Computed values

## GeS2 (P42/nmc), under biaxial strain of -3% in the (001) plane
PET-MAD-S 1.6+D3(BJ) (machine-learned potential) results
E(ε) − E(0): 16.86 meV/atom
mean in-plane normal stress in the tension-positive convention: -4.197 GPa

## cobalt nickel silicide Co2NiSi6 (Immm)
GGA-PBE results
ΔH_f: -0.46 eV atom⁻¹

## hcp Au (P63/mmc)
LDA+SOC results
remark: doubtful
DOS within ~0.2 eV of E_F: 0.334 states/eV per atom

## vanadium indium oxide V3InO6 (R3)
PW91 results
mean atomic volume: 22.5 Å³ per atom

## potassium gold cadmium sulfide K2Au4CdS4 (Ibam), under biaxial strain of +1% in the (010) plane
GGA-PBE results
remark: doubtful
electron band mass: 0.50 m₀

## BiSbI6, 2D sheet, strained -0.8% along both in-plane axes
WC results
valence band maximum below the vacuum level: 6.15 eV

## magnesium chromium selenide MgCr4Se8 (R3m)
GGA-PBE results
theoretical density: 5.146 g/cm^3
average nearest-neighbor distance: 2.528 Å
lattice parameter along the a axis: 7.284 Å
unit-cell parameter c: 18.20 Å
mean first-shell distance ⟨R⟩ for the Se site: 2.556 Å

## CdZnSeTe (Pmm2), under biaxial strain of -1.6% in the (100) plane
GGA-PBE results
E(ε) − E(0): 4.137 meV/atom
mean in-plane normal stress in the tension-positive convention: -1.300 GPa

## stannite-type Cu2FeGeS4
GGA-PBEsol results
lattice parameter along the a axis: 5.244 Å
unit-cell parameter c: 10.37 Å
theoretical density: 4.469 g/cm^3
average nearest-neighbor distance: 2.259 Å
experiment: a = 5.325, c = 10.51 Å (briartite), density = 4.25 g/cm³ (tetragonal, experimental density)

## PbSi5C6 (P3m1)
LDA results
mean atomic volume: 11.1 Å³ per atom

## SrZrO3 (Pnma), -1% uniaxial strain along [010]
r²SCAN results
mean atomic volume: 13.9 Å³ per atom
experiment: unstrained SrZrO3 (Pnma): volume = 13.79 Å³/atom (diffraction)

## Mg3FeSi2O8 (Pmc21), +1.5% uniaxial deformation along [010]
GGA-PBEsol results
mean atomic volume: 10.5 Å³ per atom

## scheelite-type PbWO4, under 6 GPa pressure
mBJ results
harmonic mean of the directional hole effective masses: 1.341 m₀

## InGa3PAs3 (Pmm2)
B3LYP results
computed energy gap: 1.24 eV

## NbNO (I41md), uniaxial [110] strain of +2%, laterally clamped
GGA-PBEsol results
E(ε) − E(0): 5.016 meV/atom
uniaxial stress (+ tensile, − compressive): 6.503 GPa

## orthorhombic tridymite (SiO2) (C2221), +3% biaxial strain in the (100) plane
RPBE results
mean atomic volume: 16.2 Å³ per atom
experiment: unstrained SiO2 (C2221): volume = 15.08 Å³/atom (diffraction)